First-principles data

Within optB88-vdW, Pt1 Te4 Ti1 (C2/m) is found to have a density of states within about 0.4 eV of the Fermi level of 0.566 states/eV per atom.
ordered PbS<sub>0.5</sub>Se<sub>0.5</sub> (R-3m) was studied in DFT (PBEsol) (remark: doubtful: the gap is so narrow that the bands may be crossed or inverted), where its theoretical smallest direct gap equals 0.117 eV. When PbS0.5Se0.5 (alloy, Fm-3m) is measured, the band gap is 0.33 eV (300 K).
Within optB86b-vdW, C substituting for N (site 2 of 4) in GeSi2N4 (P21/m) (6.25% C) is found to have a net spin moment of the cell of 1 μB and a largest spin moment on one atom of 0.347 μB.
A neutral Ba vacancy (site 2 of 2) in Ba3SnTi2O9 (Cmm2) (30-atom cell) was studied in DFT (PBE) (remark: doubtful), where its net spin moment of the cell equals 0.004 μB.
As1 Bi1 Ga2 (R3m) was studied in DFT-LDA, where its energy of formation equals -0.07 eV/atom.
ordered Sn<sub>0.25</sub>Si<sub>0.75</sub> (R3m) was studied in DFT (PBE), where its lattice constant a equals 4.072 Å, its lattice constant c equals 20.06 Å, its density equals 3.511 g/cm³, its mean distance to the nearest neighbour equals 2.431 Å and its shortest distance between two atoms other than H equals 2.358 Å.
A (100) slab of gallia (about 12 Å thick, with In for the outermost Ga) was studied in DFT-LDA, where its electron affinity equals 4.71 eV.
the aluminum(111) surface (7.0 Å film) was studied in r2SCAN meta-GGA, where its surface energy equals 0.90 J/m2. Experimentally, Al (Fm-3m) has a mean surface energy of 1.14 J/m² (at 23-32% of melting temperature, possibly oxidized surface, void annealing).
Within DFT (PBE), nickel is found to have a density of states within about 0.4 eV of the Fermi level of 1.466 states/eV per atom, a spin polarisation near the Fermi level of -67.73 % and a largest spin moment on one atom of 0.683 μB. In experiments on it, the ordered moment is 0.6 μB (fcc, for Ni, 0 K, neutron diffraction).
A neutral Si vacancy (site 2 of 3) in Si5C3Ge2 (C2) (30-atom cell, from the pure elements) was studied in DFT (PBE) (remark: doubtful: it includes the strain energy of another functional's geometry), where its defect formation energy equals 3.31 eV.
the C1 Cs1 N1 S1(100) surface (Pnma) (4.0 Å film) was studied in DFT (PBE), where its electron affinity equals 1.40 eV.
ordered Al<sub>0.125</sub>Ga<sub>0.875</sub>As<sub>0.5</sub>Sb<sub>0.5</sub> (Pm) was studied in SCAN (remark: doubtful: it includes the strain energy of another functional's geometry), where its energy of mixing from Ga2AsSb and Al2AsSb in the R3m structure equals -5.074 meV/atom.
A neutral Hf interstitial (Hf<sub>i</sub>) in tetragonal hafnium dioxide (48-atom cell) was studied in DFT (PBEsol), where its largest shift of a host atom equals 0.168 Å.
A neutral missing Sn atom (V<sub>Sn</sub>) in Br3 Cl3 Rb2 Sn1 (Fmm2) (36-atom cell) was studied in HSE06 hybrid DFT, where its theoretical widest gap near the Fermi level equals 2.295 eV and its theoretical gap between filled and empty levels equals 2.295 eV. In the lab, undoped Br3 Cl3 Rb2 Sn1 (alloy, Fm-3m) shows an optical gap of 3.14 eV (diffuse reflectance).
Within DFT-LDA, a two-dimensional (2D) nanosheet of ordered GaSe<sub>0.5</sub>S<sub>0.5</sub> (P3m1) (1 layer) (remark: doubtful) is found to have an electron affinity of 3.67 eV.
the Br1 K1 O3(11-20) surface (R3m) (18.1 Å film) was studied in DFT (PBE), where its mean distance to the nearest neighbour equals 1.910 Å, its distance between the film's outermost nuclei equals 16.92 Å and its shortest distance between two atoms equals 1.679 Å.
Within DFT (PBEsol), a sheet of HfNbS4 (P2/m) (1 layer) (remark: doubtful) is found to have a density of states within about 0.2 eV of the Fermi level of 0.408 states/eV per atom.
Within PET-OMAD-S (machine-learned potential), Al2 Cd1 (I4/mmm) is found to have a volume of 18.1 Å³/atom.
Within DFT (PBE), Au1 Cu1 (P-6m2) is found to have an energy of formation of 0.03 eV/atom. When Au1 Cu1 (phase not stated) is measured, the formation enthalpy is -4.46 kcal/mol, or -0.0967 eV/atom (298.15 K).
Within PET-OMat-S (machine-learned potential), Te-site As (As<sub>Te</sub>) in tin ditelluride (Pa-3) (1 in 16) is found to have a substitution energy of 0.38 eV.
N2 Ta1 W1 (P3m1) was studied in DFT (PBEsol), where its volume equals 12.2 Å³/atom.
Within r2SCAN meta-GGA, Al2 Cu1 (P-3m1) (under +2% of biaxial strain in the (0001) plane ({111} on the underlying cubic axes)) (remark: doubtful) is found to have a density of states within about 0.4 eV of the Fermi level of 0.276 states/eV per atom.
In-site Ti (Ti<sub>In</sub>) (next to 4 As) in As2 Ga1 In2 P1 (Imm2) (1 in 10) was studied in DFT (PBEsol) (remark: doubtful: it includes the strain energy of another functional's geometry), where its substitution energy equals 0.21 eV.
Within r2SCAN meta-GGA, the (001) surface of HfVN2 (Pmmn) (5.1 Å film) is found to have a work function of 3.78 eV.